[r2SCAN meta-GGA] tetragonal Ru2Al3 [I4/mmm, tetragonal]: mean atomic volume = 13.5 Å³/atom
[AM05] B19 TiAu [Pmma]: mean atomic volume = 16.1 Å³/atom [measured: TiAu (Pm-3m): volume = 17.23 Å³/atom (diffraction)]
[HSE06 hybrid DFT] monoclinic Cs2PdBiSb [C2/m, monoclinic], 2 + 2 superlattice: mean atomic volume = 41.4 Å³/atom
[DFT (PBEsol)] tetragonal BaMg2CuIn [I4mm, tetragonal]: mean atomic volume = 26.0 Å³/atom
[DFT (PBEsol)] orthorhombic TaNi2Pd [Pmmn, orthorhombic]: mean atomic volume = 13.0 Å³/atom
[HSEsol] LaPtGe2 [Cmcm]: mean atomic volume = 20.5 Å³/atom
[DFT (PBEsol)] trigonal Y2InGaC2O2 [P3m1, trigonal], 1 + 1 superlattice: mean atomic volume = 14.4 Å³/atom
[r2SCAN meta-GGA] monoclinic Ti4CrWAl2Ga2 [P2/m, monoclinic], 2 + 2 superlattice: mean atomic volume = 16.1 Å³/atom
[rSCAN] Pt2Mg3Ag3 [R-3m], 1 + 1 superlattice: mean atomic volume = 16.7 Å³/atom
[PET-OMAD-S (machine-learned potential)] orthorhombic Nb5V5Pd2 [Pmma, orthorhombic], 2 + 2 superlattice: mean atomic volume = 15.2 Å³/atom
[HSE06 hybrid DFT] rhombohedral Sr2BiBr [R-3m, rhombohedral]: mean atomic volume = 38.3 Å³/atom
[HSE06 hybrid DFT] tetragonal Mg2Ag2AsP [P4mm, tetragonal], 1 + 1 superlattice: mean atomic volume = 18.4 Å³/atom
[r2SCAN meta-GGA] cubic PdAu [Pm-3m, cubic], 1 + 1 superlattice: mean atomic volume = 16.3 Å³/atom
[HSE06 hybrid DFT] 2H Cu3Al martensite: mean atomic volume = 12.5 Å³/atom
[r2SCAN+rVV10] hexagonal Ti2SeS [P-6m2, hexagonal], 1 + 1 superlattice: mean atomic volume = 15.8 Å³/atom
[PET-OMAD-S+D3(BJ) (machine-learned potential)] AlGaSe2Te [R3m]: mean atomic volume = 23.4 Å³/atom
[MACE-MPA-0 (machine-learned potential)] tetragonal BaFeCoP2 [I-4m2, tetragonal]: mean atomic volume = 18.1 Å³/atom
[DFT (PBEsol)] tetragonal Ta3Au [P4/mmm, tetragonal]: mean atomic volume = 17.4 Å³/atom [measured: Ta3Au (Pm-3n): volume = 17.78 Å³/atom (diffraction)]
[OFR2] MgAlB4 [P6/mmm], 1 + 1 superlattice: mean atomic volume = 8.9 Å³/atom
[DFT (PBEsol)] monoclinic VCrB2 [C2/m, monoclinic], 4 + 4 superlattice: mean atomic volume = 8.5 Å³/atom
[r2SCAN+D3(BJ)] monoclinic Sr2AgMg [P21/m, monoclinic]: mean atomic volume = 34.7 Å³/atom
[BLYP] A-type Y2O3 [P-3m1]: mean atomic volume = 14.3 Å³/atom [measured: Y2O3 (Ia-3): volume = 14.89 Å³/atom (diffraction)]
[HSE06 hybrid DFT] monoclinic Pb3SnTe4 [C2/m, monoclinic]: mean atomic volume = 33.9 Å³/atom
[DFT (PBEsol)] rhombohedral CsBiS2 [R3m, rhombohedral]: mean atomic volume = 29.6 Å³/atom
[r2SCAN meta-GGA] monoclinic Rh2SnSiS2 [P21, monoclinic], 2 + 2 superlattice: mean atomic volume = 17.2 Å³/atom
[r2SCAN meta-GGA] orthorhombic HfMn2AsP [Pmmn, orthorhombic], 2 + 2 superlattice: mean atomic volume = 13.8 Å³/atom
[DFT (PBEsol)] AlAg [P-6m2], 1 + 1 superlattice: mean atomic volume = 16.2 Å³/atom [measured: AlAg (R-3m): volume = 17.18 Å³/atom (diffraction)]
[r2SCAN meta-GGA] cubic perovskite BaNbO3 [Pm-3m]: mean atomic volume = 13.8 Å³/atom [measured: volume = 13.18 Å³/atom (diffraction)]
[DFT (PBEsol)] rhombohedral Ag2AlGaO4 [R-3m, rhombohedral], 1 + 1 superlattice: mean atomic volume = 11.4 Å³/atom
[SevenNet-l3i5+D3(BJ) (machine-learned potential)] rhombohedral In2AlGaSe6 [R3m, rhombohedral], 1 + 1 superlattice: mean atomic volume = 25.4 Å³/atom
[r2SCAN meta-GGA] tetragonal Cs2Cd2PBi [P4mm, tetragonal]: mean atomic volume = 34.3 Å³/atom
[DFT (PBEsol)] tetragonal LiHg2InS4 [I-4, tetragonal]: mean atomic volume = 23.9 Å³/atom